{"compound": "Ba-I", "method": "PBEsol+D3(BJ)", "volume [Å³ per atom]": 53.2, "observed": "volume = 62.50 Å³/atom (5 K, diffraction)"}